First-principles data

At the hybrid DFT (HSE06) level, lead tungstate in Cc shows a calculated least direct gap of 3.44 eV, a density of 8.78 g/cm³ and an energy above competing phases of 49 meV/atom. When PbWO4 (I41/a) is measured, the optical gap is 3.8 eV (Urbach fit of room-temperature absorption edge) and the density is 8.2 g/cm³ (single crystal).

According to rev-vdW-DF2, Li2MgF4 in C2/m has a net moment of 0.00 μB per atom.

At the r2SCAN+rVV10 level, RbN4Br in I4/mmm shows a net moment of 0.00 μB per atom.

At the DFT-PBEsol level, KAg2Sb in Cmcm shows a density of 5.96 g/cm³ and a states at Fermi level of 0.31 per eV per atom.

At the DFT (r2SCAN) level, LuAg2 in P6_222 shows a volume of 20.5 Å³ per atom.

At the r2SCAN+D4 level, Ag6AsI3 in R-3c shows a net moment of 0.00 μB per atom.

According to hybrid DFT (HSE06), Rb2AgAsCl6 in Fm-3m has a net moment of 0.00 μB per atom.

At the hybrid DFT (HSE06) level, Tl2PbMo2O8 in R-3m shows a calculated least direct gap of 4.37 eV.

At the r2SCAN+D4 level, Bi2Te in P4/nmm shows a net moment of 0.00 μB per atom.

According to DFT (r2SCAN), Ag3CuI3Br in R3m has an electronic permittivity by r2SCAN of 4.90.

According to r2SCAN+rVV10, CsNaTe in P4/nmm has a density of 3.97 g/cm³, an energy above competing phases of -51 meV/atom and a cohesive energy of 2.71 eV/atom.

According to phonons alone in r2SCAN, at 300 K, TaNbRe2 in Fm-3m has a mean free path of electrons at 300 K in r2SCAN of 44.3 nm.